Compound	Symmetry	System	Functional	Remark	Result	expt.
MoSTe	No. 160	-0.8% biaxial strain in the (0001) plane	r²SCAN+D3(BJ)	-	mean atomic volume 21.0 Å^3/atom	-
NaCrSe2	R-3m	on the lattice of NaCrS2	PBEsol	without LO-TO splitting	highest-frequency Γ mode without LO–TO splitting 296 cm-1	-
AgNiCu2	Cm	-	SevenNet-0 (machine-learned potential)	-	E_form 0.14 eV per atom	-
Mg2CdPAs	P3m1	-	PET-OMAD-S (machine-learned potential)	-	mean atomic volume 20.4 Å^3/atom	-
Ir	Im-3m	-	AM05	-	net spin moment 0.53 μB per atom	-
MoPtSeTe3	P3m1	-	rev-vdW-DF2	-	calculated density 8.560 g/cm^3; avg. NN distance rNN 2.681 Å; length of lattice vector a 3.604 Å; unit-cell edge length c 12.98 Å; Pt-site bond length averaged over the 6 nearest neighbours 2.640 Å	-
alpha-quartz SiO2	P3221	-0.5% biaxial strain in the (0001) plane	PET-OMat-S (machine-learned potential)	-	mean atomic volume 13.2 Å^3/atom	unstrained SiO2 (P3121): volume 12.56 Å³/atom (diffraction)
LiAuTe	No. 63	-	TPSS	doubtful: it includes the strain energy of another functional's geometry	E_form -0.39 eV per atom	-
bismuth telluride (Bi₂Te₃)	No. 166	+0.8% biaxial strain in the (0001) plane	PET-OMAD-S+D3(BJ) (machine-learned potential)	without LO-TO splitting	highest-frequency Γ mode without LO–TO splitting 136 cm-1	unstrained Bi2Te3 (rhombohedral tetradymite-type, R-3m): highest zone-centre phonon 138.7 cm⁻¹ (single crystal, 15 K, polarized Raman)
GeSb2Te4	I-4m2	-	PET-MAD-S 1.6 (machine-learned potential)	-	E_form 0.01 eV per atom	GeSb2Te4 (layered tetradymite-like, R-3m): formation enthalpy -79.14 kJ/mol, or -0.1172 eV/atom (298 K, silver-saturated, extrapolated from 455-505 K, EMF of galvanic cells)
cubic aluminum phosphide	-	-0.8% biaxial strain in the (001) plane	PET-OMat-S (machine-learned potential)	-	mean atomic volume 20.7 Å^3/atom	-
ScAl₅N₆	No. 12	-1% uniaxial strain along [010]	PBEsol	-	lowest Γ-point phonon frequency excluding acoustic modes (imaginary reported as negative) 252.2 cm-1; average high-frequency dielectric constant 6.065; isotropically averaged refractive index n(λ → ∞) 2.463	-
TaNbC₂	No. 166	at 6 GPa	PBEsol	-	lowest Γ-point phonon frequency excluding acoustic modes (imaginary reported as negative) 116.9 cm-1	-
silver hexafluorosilicate (Ag₂SiF₆)	No. 225	-	PBEsol	-	E_form -2.17 eV per atom	-
Mn₂ZrTiO₆	No. 146	+3.6% biaxial strain in the (0001) plane	LDA+U	not the ground state	net spin moment 1.00 μB per atom	-
Ta₂WCN₂	No. 156	-	optB88-vdW	-	near-Fermi-level density of states (DOS, window half-width ≈ 0.2 eV) 0.115 states/eV per atom	-
frohbergite (iron ditelluride)	-	-	PET-OMat-S (machine-learned potential)	-	mean atomic volume 21.3 Å^3/atom	volume 21.44 Å³/atom (diffraction)
AlB3N3P	P3m1	-	PBE	-	near-Fermi-level density of states (DOS, window half-width ≈ 0.2 eV) 0.095 states/eV per atom	-
Pb₂SSe	No. 38	-	LDA	-	mean atomic volume 26.0 Å^3/atom	-
MgCdS2	I-42d	-	LDA	-	theoretical band gap Eg 2.25 eV	-
hafnium germanate (HfGeO₄)	No. 115	-	GW (G0W0 from PBE)	-	theoretical band gap Eg 1.88 eV	-
Co₅PdNi	No. 8	-	MACE-MPA-0 (machine-learned potential)	-	E_form 0.05 eV per atom	-
MgCd₂HgTe₄	No. 8	-2.4% uniaxial strain along [001]	PBEsol	-	orientationally averaged effective hole mass (harmonic average) 0.163 m_0; ΔE vs. the undeformed cell 2.394 meV atom⁻¹; uniaxial stress σ (positive in tension) -0.881 GPa	-
tetragonal barium peroxide	No. 139	+5.4% shear strain between [001] and [100]	PET-OMAD-S+D3(BJ) (machine-learned potential)	-	ΔE vs. the undeformed cell 4.072 meV atom⁻¹; shear stress τ 1.532 GPa	-
CoGa₂	No. 123	on the lattice of AgGa2	WC	-	net spin moment 0.13 μB per atom	-
HfZr3Se8	P-3m1	+1.5% biaxial strain in the (0001) plane, other dimensions held	HSEsol	-	theoretical band gap Eg 0.71 eV	-
3R-copper indium oxide	-	+0.75% biaxial strain in the (11-20) plane	PET-OMAD-S (machine-learned potential)	-	lowest Γ-point phonon frequency excluding acoustic modes (imaginary reported as negative) 117.3 cm-1	-
CsPbSnBr₅	No. 69	-	HSE06@PBE	-	theoretical minimum vertical band gap 3.501 eV	-
LaPb₃	No. 221	-	CHGNet 0.3.0 (machine-learned potential)	-	incompressibility 45 GPa	-
La₂Co₂AlAs	No. 99	-	PBE	-	near-Fermi-level density of states (DOS, window half-width ≈ 0.2 eV) 0.650 states/eV per atom; DOS spin polarization near EF 24.56 %; maximum local spin moment 0.560 Bohr magnetons	-
GdFeO3-type barium zirconium sulfide	-	-3% biaxial strain in the (010) plane	PBE	-	ΔE vs. the undeformed cell 18.31 meV atom⁻¹; mean in-plane normal stress in the tension-positive convention -3.578 GPa	-
Ga₃BAs₃Sb	No. 8	-	PET-OMat-S+D3(BJ) (machine-learned potential)	-	G_VRH 37.51 GPa; modulus of elasticity (Hill average) 95.51 GPa; Poisson's ratio (Hill) 0.273; empirical Vickers hardness estimate 5.663 GPa; polycrystalline longitudinal sound velocity 4.718 km/s; aggregate shear-wave velocity VS 2.635 km/s	-